## monoclinic YScTe4 (space group C2/m)
mBEEF results
remark: doubtful: it includes the strain energy of another functional's geometry
total energy with respect to the C2/c-ordered phase: 2.720 meV atom⁻¹

## rhombohedral CuAlS2 (space group R3m)
DFT-PBEsol results
ΔH_f: -0.77 eV per atom

## tetragonal MgSc2Ir (space group P4/mmm), +0.5% equibiaxial strain in (110)
DFT-PBEsol results
mean atomic volume: 20.0 Å³/atom

## orthorhombic Mn4Pt2ZnCu (space group C222)
DFT (r2SCAN) results
DOS within ~0.2 eV of E_F: 0.318 states/eV per atom
largest local magnetic moment (spin contribution): 4.005 μ_B

## TiCo4Pt (space group F-43m), -1% biaxial strain in the (111) plane
DFT-PBEsol results
E_strain: 2.822 meV atom⁻¹
half-trace of the in-plane stress tensor (compression negative): -3.754 GPa

## Pt2NiSi3 (space group R3m), -3% biaxial strain in the (11-20) plane
hybrid DFT (HSE06) results
mean atomic volume: 15.0 Å³/atom

## orthorhombic NaBCl4 (space group Cmcm)
PET-MAD-S 1.6 (machine-learned potential) results
ΔH_f: -1.43 eV per atom

## BaLa2O2 (space group I4/mmm), +1% biaxial strain in the (110) plane
DFT (r2SCAN) results
E_strain: 1.155 meV atom⁻¹
half-trace of the in-plane stress tensor (compression negative): 0.618 GPa

## Ti4CoZn3 (space group P4/mmm)
HSE12 results
mean atomic volume: 14.6 Å³/atom

## hexagonal Ti4SnSb (space group P-6m2)
DFT-PBEsol results
DOS within ~0.2 eV of E_F: 1.136 states/eV per atom

## MnP-type NiGe, +2.4% [100]/[001] shear strain
DFT (r2SCAN) results
mean NN distance: 2.325 Å
shortest Ni–neighbor distance in the first coordination shell: 2.307 Å
longest Ni bond length in the first coordination shell: 2.840 Å

## rocksalt GaN (space group Fm-3m)
hybrid DFT (HSE06) results
calculated minimum direct energy gap: 4.224 eV
experimental value: GaN (wurtzite, P63mc): band gap = 3.4 eV (optical)